Comparing methods with experiment: lattice constant c

2H-NbS2 (P63/mmc). Calculations give 11.95 Å with r²SCAN+D3(BJ), 12.03 Å with r²SCAN+rVV10 and 11.88 Å with PBE+D3(BJ). In the lab it is 11.89 Å (2H), 11.96 Å (hexagonal P63/mmc), 11.95 Å (X-ray diffraction) and 11.97 Å (2H).

BNH2 (P43212). Calculations give 15.93 Å with r²SCAN+D3(BJ). In the lab it is 16.315 Å (diffraction) and 16.315 Å (tetragonal, 160 K).

ilmenite ZnSnO3. Calculations give 14.12 Å with HSE06 hybrid DFT, 14.06 Å with r2SCAN meta-GGA and 14.29 Å with GGA-PBE. Measurements give 14.091 Å (powder, X-ray diffraction).

tetragonal InTe (I4/mcm). Calculations give 7.19 Å with HSE06 hybrid DFT, 7.208 Å with r2SCAN meta-GGA and 7.229 Å with GGA-PBE. Experiment gives 7.136 Å (B37) and 7.12 Å (TlSe type (B37)).

LiMnVF6 (P42nm). Calculations give 9.359 Å with r2SCAN meta-GGA. In the lab it is 9.41 Å (293 K, diffraction).

Ta2Se8I (I422). Calculations give 12.98 Å with GGA-PBE and 12.75 Å with GGA-PBEsol. Experiment gives 12.824 Å (tetragonal, X-ray diffraction) and 12.761 Å.

CeRhIn5 (P4/mmm). Calculations give 7.431 Å with GGA-PBEsol, 7.593 Å with HSE06 hybrid DFT and 7.354 Å with DFT-LDA. Experiment gives 7.521 Å (tetragonal HoCoGa5-type, single crystal, 1.9 K, single-crystal neutron diffraction).

TlAlF4 (I4/mcm). Calculations give 12.7 Å with GGA-PBEsol and 12.99 Å with GGA-PBE. Experiment gives 12.807 Å (diffraction).

H2FeO2 (P-3m1). Calculations give 4.437 Å with r²SCAN+rVV10, 4.586 Å with rVV10 and 4.619 Å with rev-vdW-DF2. In the lab it is 4.605 Å (hexagonal), 4.6 Å, 4.601 Å (300 K, neutron powder diffraction) and 4.596 Å (hexagonal).

Ca2As (I4/mmm). Calculations give 15.86 Å with GGA-PBE, 15.79 Å with r2SCAN meta-GGA and 15.72 Å with GGA-PBEsol. Experiment gives 15.56 Å (tetragonal).

Th2Ni17 (P63/mmc). Calculations give 7.989 Å with r2SCAN meta-GGA. In the lab it is 8.14 Å (Th2Ni17 type) and 8.1 Å (Th2Ni17 type).

ErCr6Ge6 (P6/mmm). Calculations give 8.306 Å with GGA-PBE. In the lab it is 8.262 Å (neutron diffraction).